Formula; Space group; Method; Remark; Result; measured
face-centered cubic Ir; -; DFT (r2SCAN); -; volume per atom 14 Å³/atom; volume 14.15 Å³/atom (diffraction)
GaAl2As3; I-4m2; PET-OMAD-S (machine-learned potential); -; volume per atom 23 Å³/atom; -
NbC; P63/mmc; PET-OMAD-S (machine-learned potential); without LO-TO splitting; highest optical phonon frequency at Γ 714 1/cm; -
B2 YIn; Pm-3m; DFT-PBEsol; -; volume per atom 25 Å³/atom; volume 27.65 Å³/atom (diffraction)